First-principles data

Calculations on RuAsTe (space group P2_1/c) (+5.4% shear strain between [100] and [010]) with BEEF-vdW (remark: without LO-TO splitting) yield a top zone-centre optical mode of 289 cm-1.
With DFT-PBEsol, we obtain for PtSrBaO3 (space group C2/m) (remark: doubtful) a ⟨ε∞⟩ of 6.343 and a long-wavelength index of refraction (isotropic average) of 2.518.
Calculations on Au8Mn3Cu (space group C2/m) with HISS yield a computed band gap Eg of 0.00 eV.
With DFT-PBEsol, we obtain for ZnLa2Ca (space group P4/mmm) (-1.6% biaxial strain in the (100) plane) (remark: doubtful) an average Fermi velocity of 2.444 10⁵ m/s.
With PET-MAD-S 1.6 (machine-learned potential), we obtain for Al2PAsO8 (space group Cmmm) (+1.2% shear strain between [001] and [100]) a lowest q = 0 optical phonon frequency ν_opt (minus sign if imaginary) of 196.6 cm-1.
Calculations on SnInRhRu (space group F-43m) with r2SCAN+rVV10 yield a DOS near EF (about ±0.2 eV) of 0.510 states/eV per atom and an average Fermi velocity of 3.748 10⁵ m/s.
With DFT-PBEsol, we obtain for Cu3Ir4 (space group R3) (at 10 GPa) a computed band gap Eg of 0.00 eV.
Calculations on AuZn5 (space group P-62m) (-1.5% biaxial strain in the (0001) plane) with DFT-HSE06 yield an atomic volume of 14.8 A^3/atom.
With PET-OMAD-S (machine-learned potential), we obtain for MgCaSe2 (space group P-4m2) an excess enthalpy over a mechanical mixture of F-43m MgSe and F-43m CaSe of 24.32 meV atom⁻¹.
With AM05, we obtain for GaInSSe2 (space group Cc) a computed band gap Eg of 1.06 eV.
Calculations on AlCu4Hf (space group F-43m) with DFT-r2SCAN yield an electron-phonon coupling constant λ of 0.368 and an electronic mean free path at T = 300 K of 5.574 nm.
Calculations on In4P2AsSb (space group P3m1) with DFT-PBEsol yield an atomic volume of 28.3 A^3/atom.
With DFT-r2SCAN, we obtain for Ga2PtAgTi2 (space group P-6m2) a heat of formation of -0.53 eV/atom.
Calculations on Mg2Ca2Sr2AsP3 (space group Cm) (+0.75% shear strain between [001] and [010]) with DD-r2SCANH yield a computed minimum direct energy gap of 2.398 eV.
Calculations on ScGaAl2N4 (space group Cmmm) with B3PW91 yield a computed minimum direct energy gap of 3.903 eV.
With DFT-HSE06, we obtain for ZnInTlSiTe4 (space group I222) (+1.5% uniaxial strain along [100], other dimensions held) an average distance from each atom to its closest neighbor of 2.784 Å, a minimum first-shell distance around Zn of 2.705 Å and a maximum first-shell bond length around zinc of 2.705 Å.
Calculations on SrO2 (strontium peroxide) (space group C2/c) with BEEF-vdW yield a computed band gap Eg of 2.90 eV.
Calculations on TlCs4Cl5 (space group I4) (+2.4% uniaxial strain along [100]) with DFT-r2SCAN yield a low-frequency dielectric constant of 8.9.
With DFT-PBEsol, we obtain for Tl2NaIrF6 (space group Fm-3m) an electron band mass of 0.52 m0.
Calculations on Si4GeSn3 (space group Pmm2) (at 0.5 GPa) with DFT-PBEsol yield a lowest q = 0 optical phonon frequency ν_opt (minus sign if imaginary) of 60.09 cm-1.
With SevenNet-l3i5 (machine-learned potential), we obtain for Zr6AuGa (space group Pm-3) a heat of formation of -0.30 eV/atom.
With PET-OMat-S (machine-learned potential), we obtain for Zn4SSe3 (space group P3m1) (at 1.5 GPa) (remark: without LO-TO splitting) a top zone-centre optical mode of 308 cm-1.
Experimentally, CdZnSe2 (alloy, F-43m) has a band gap of 2.1 eV (experimental value quoted from Adachi's 2009 compilation). With DFT-HSE06, we obtain for CdZnSe2 (space group P-4m2) a computed band gap Eg of 1.77 eV.
With DFT-PBEsol, we obtain for Ni2TiZrGe4 (space group P4mm) an atomic volume of 15.0 A^3/atom.
Calculations on CuAu2SiTe4 (space group I-4) with DFT-r2SCAN yield a density ρ of 7.348 g/cm3, an average distance from each atom to its closest neighbor of 2.594 Å, a lattice constant a of 6.123 Å, a unit cell dimension c of 12.01 Å and a mean distance d_avg of the 4 nearest atoms from the Cu site of 2.551 Å.
Calculations on Bi2SrO6 (space group P-31m) with r2SCAN+D4 yield a ⟨ε∞⟩ of 4.058 and a long-wavelength index of refraction (isotropic average) of 2.014.
With SOGGA, we obtain for YSi2 (space group P6/mmm) (+1.6% uniaxial strain along [0001], other dimensions held) a DOS near EF (about ±0.2 eV) of 0.576 states/eV per atom, an average Fermi velocity of 7.018 10⁵ m/s, a strain energy Es of 2.195 meV atom⁻¹ and a uniaxial tensile stress (negative in compression) of 2.207 GPa.
Calculations on Mo2Rh3Ag3 (space group Amm2) with DFT-PBEsol yield an elastic Debye temperature θD of 340.2 K.
With DFT-PBEsol, we obtain for Ga2InAsP2 (space group I-4m2) a computed minimum direct energy gap of 0.703 eV.
With DFT-PBEsol, we obtain for AlHfSi (space group P-62m) a heat of formation of -0.51 eV/atom.
Calculations on LiTlHfF6 (space group P312) with mTASK yield a computed minimum direct energy gap of 8.504 eV.
With DFT-PBEsol, we obtain for TlGeP (space group P3m1) a lowest q = 0 optical phonon frequency ν_opt (minus sign if imaginary) of 31.31 cm-1.